Na₂Co₂SO₆ (P1̄) / r²SCAN / largest spin moment on one atom: 2.610 μB
ordered Cd₀.₂Zn₀.₈Te (I4̄m2), uniaxial strain ∥ [001]: +0.5% / LDA / calculated smallest direct gap: 1.069 eV
ordered ZrSi₀.₅Ge₀.₅Te₄ (Pmmm) / PBEsol / density of states within about 0.4 eV of the Fermi level: 0.615 states/eV per atom
blue gold (AuIn₂) / LDA / volume: 23 Å³/atom [observed: volume = 22.91 Å³/atom (diffraction)]
LaCr₂BO₆ (R32), shear strain of +0.75% between the [11̄00] and [0001] directions / PBE / magnetic moment: 0.0 μB/atom
CoAuAs2S2 (P21), +3% biaxial strain in the (010) plane / optB88-vdW / density of states within about 0.4 eV of the Fermi level: 0.550 states/eV per atom
SrLa₂TiO₆ (R32) / AM05 / electron effective mass: 1.04 m_e
CoCu₃ (Cmmm), (001) biaxial strain, ε = +3% / PBEsol / lattice constant a: 5.193 Å / lattice constant b: 7.400 Å / lattice constant c: 2.404 Å / density: 8.974 g/cm³ / mean distance to the nearest neighbour: 2.404 Å / shortest distance from Cu to its first shell of neighbours: 2.404 Å
BaZrTe3 (P63/mmc) / PBE / density of states within about 0.2 eV of the Fermi level: 0.392 states/eV per atom
B2 TiCu (Pm3̄m) / PBE (remark: doubtful: it includes the strain energy of another functional's geometry) / formation energy: 0.0 eV/atom [observed: TiCu (P4/nmm): formation enthalpy = -22.2 kJ/mol (powder, calorimetry)]
K₂PdH₄ (I4/mmm) / PBEsol / density: 2.461 g/cm³ / mean distance to the nearest neighbour: 2.019 Å / lattice constant a: 3.757 Å / lattice constant c: 18.04 Å / mean distance from the H site to its first shell of neighbours: 1.811 Å
MgAl (P6̄m2) / MACE-MPA-0 (machine-learned potential) / elastic Debye temperature: 373.4 K